DFT results

Cs₂PbSnBr₆ [Fm3̄m, no. 225], under uniaxial strain of +1.6% in the [001] direction / MACE-MPA-0+D3(BJ) (machine-learned potential) / volume per atom 41.2 Å³ per atom
HfNbSiGe [Pmm2, no. 25], using the TiNbSiGe cell parameters / DFT (PBEsol) / calculated Eg 0.00 eV
lithium thiophosphate [I4̄2m, no. 121] / DFT (PBE) / lowest zone-center optical phonon frequency (negative if imaginary) 98.61 cm-1
tausonite (strontium titanate), under uniaxial strain of +1.6% in the [111] direction / DFT (PBEsol) (remark: without LO-TO splitting) / maximum zone-center phonon frequency (no LO-TO splitting) 535 cm-1 [experiment: unstrained SrTiO3 (cubic perovskite, Pm-3m): highest zone-centre phonon 546.1 cm⁻¹ (single crystal, 300 K, FTIR reflectivity)]
In₃GaSe₃S [P3m1, no. 156], (0001)-plane biaxial strain: +0.8% / PBE+D3(BJ) (remark: without LO-TO splitting) / maximum zone-center phonon frequency (no LO-TO splitting) 272 cm-1
Cd₂SSe [R3̄m, no. 166] / DFT (PBE) / elastic stiffness constant C44 31.78 GPa / ν_VRH 0.302 / longitudinal acoustic velocity (polycrystalline average) 4.103 km/s / S-wave velocity of the polycrystalline material 2.187 km/s / Debye characteristic temperature from elastic data 259.0 K
CsTlTiCl₆ [P3m1, no. 156] / DFT (PBEsol) / compression modulus 10 GPa
SnZrS2Te2 [P-6m2] / DFT-LDA / density of states N(E) averaged over approximately EF ± 0.2 eV 0.422 states/eV per atom
Fe4SnGe7 [Amm2], -2% biaxial strain in the (100) plane / DFT (PBEsol) / longest Sn bond length in the first coordination shell 3.094 angstrom / (100) out-of-plane strain 1.277 %
La₅YO₉ [R3, no. 146] / SevenNet-0 (machine-learned potential) / elastic stiffness constant C44 47.80 GPa / ν_VRH 0.384 / longitudinal acoustic velocity (polycrystalline average) 4.836 km/s / S-wave velocity of the polycrystalline material 2.098 km/s / Debye characteristic temperature from elastic data 279.1 K
barium sulfite [P2₁/m, no. 11] / SevenNet-l3i5 (machine-learned potential) / volume per atom 17.1 Å³ per atom
CdHgZn₂S₄ [P3m1, no. 156], (0001)-plane biaxial strain: +1.2% / DFT (PBEsol) / calculated smallest direct gap 0.691 eV
SnSi₄C₅ [I4̄m2, no. 119] / DFT (PBE) (remark: without LO-TO splitting) / maximum zone-center phonon frequency (no LO-TO splitting) 861 cm-1
Rb2Cd2Cl3I3 [P-4m2] / DFT (PBE) / formation energy per atom -1.20 eV atom⁻¹
Lu₂GdFe₇Si₂ [P6₃/mmc, no. 194] / PBE+U / highest spin moment of any atom 7.070 μB
CdZnCl₄ [I4̄, no. 82] / HSE06@PBE / calculated Eg 5.04 eV
VTaSi₄ [C2/m, no. 12] / r2SCAN meta-GGA / volume per atom 13.6 Å³ per atom
rock-salt indium antimonide / DFT-LDA / elastic stiffness constant C44 8.15 GPa
In3GaPAs3 [R3m], +1.5% uniaxial strain along [11-20] / GFN1-xTB (tight binding) / volume per atom 26.3 Å³ per atom
NiCu₇ [C2/m, no. 12], +2.4% (001) biaxial strain, out-of-plane dimension fixed / DFT (PBE) / density of states N(E) averaged over approximately EF ± 0.2 eV 0.389 states/eV per atom
Au₃Cu₃Sn₂ [Amm2, no. 38], +4.5% shear, axes [010] and [100] / DFT (PBE) / calculated Eg 0.00 eV
t-zirconia, (001)-plane biaxial strain: -1.2% / DFT (PBEsol) / calculated smallest direct gap 4.188 eV [experiment: ZrO2 (tetragonal, P42/nmc): smallest direct gap 5.87 eV (film, nanostructure, 5 nm layers in Al2O3 nanolaminate, Al2O3 absorption subtracted, optical transmission and reflection)]
SnSi₇C₈ [R3m, no. 160] / PET-OMAD-S+D3(BJ) (machine-learned potential) / compression modulus 205 GPa
Ga3AlN4 [Pm], at 5 GPa / DFT (PBEsol) / volume per atom 10.9 Å³ per atom